Computed values

- Sb₂IrCoO₆ (#99): r²SCAN+rVV10 density of states within about 0.2 eV of the Fermi energy 0.310 states/eV per atom, spin polarization P close to the Fermi level -66.22 %, largest on-site spin moment 2.673 Bohr magnetons
- Ti5C2N3 (C2/m): DFT-PBEsol density of states within about 0.2 eV of the Fermi energy 0.338 states/eV per atom
- RuVSi (#157), at the lattice parameters of WRuSi: DFT (LDA) (remark: doubtful: the average over energy may be far from the value at the Fermi level itself, and can even change the other way) density of states within about 0.2 eV of the Fermi energy 1.083 states/eV per atom
- RuHf₂N₃ (#139): RPBE density of states within about 0.2 eV of the Fermi energy 0.339 states/eV per atom
- Pt₂TaSe₄Te₂ (#12), at the lattice parameters of VPt₂Se₄Te₂: DFT (LDA) density of states within about 0.2 eV of the Fermi energy 0.659 states/eV per atom
- GaAuSe₂ (#156): revPBE density of states within about 0.2 eV of the Fermi energy 0.353 states/eV per atom, Fermi velocity averaged over the Fermi surface 2.579 10⁵ m/s
- NaTl-type CdLi: DFT-PBE density of states within about 0.2 eV of the Fermi energy 0.340 states/eV per atom, Fermi velocity averaged over the Fermi surface 10.13 10⁵ m/s
- TiZrN₂ (#166): DFT-PBEsol density of states within about 0.2 eV of the Fermi energy 0.400 states/eV per atom, Fermi velocity averaged over the Fermi surface 6.636 10⁵ m/s
- Mn6AlGaC2 (Fm-3m), spins ferromagnetic: WC density of states within about 0.2 eV of the Fermi energy 0.738 states/eV per atom, spin polarization P close to the Fermi level -39.22 %, largest on-site spin moment 1.289 Bohr magnetons
- 1T-FeCl₂ (#164), -3% equibiaxial strain in (0001), other strain components zero: rev-vdW-DF2 density of states within about 0.2 eV of the Fermi energy 0.706 states/eV per atom, Fermi velocity averaged over the Fermi surface 1.701 10⁵ m/s, spin polarization P close to the Fermi level -100 %, largest on-site spin moment 3.478 Bohr magnetons, strain energy 13.10 meV atom⁻¹, average in-plane stress (σxx + σyy)/2 (tensile > 0) -3.363 GPa [lab value: unstrained FeCl2 (hexagonal, R-3m): ordered moment = 4.4 μB (for Fe, neutron diffraction)]
- β-FeB, FM ordering: PW91 density of states within about 0.2 eV of the Fermi energy 0.790 states/eV per atom, spin polarization P close to the Fermi level -72.51 %, largest on-site spin moment 1.236 Bohr magnetons [lab value: FeB (Pnma): ordered moment = 1.1 μB (for Fe, 4 K, magnetisation)]
- D022 Al₃V: PBEsol+SOC density of states within about 0.2 eV of the Fermi energy 0.205 states/eV per atom, Fermi velocity averaged over the Fermi surface 2.142 10⁵ m/s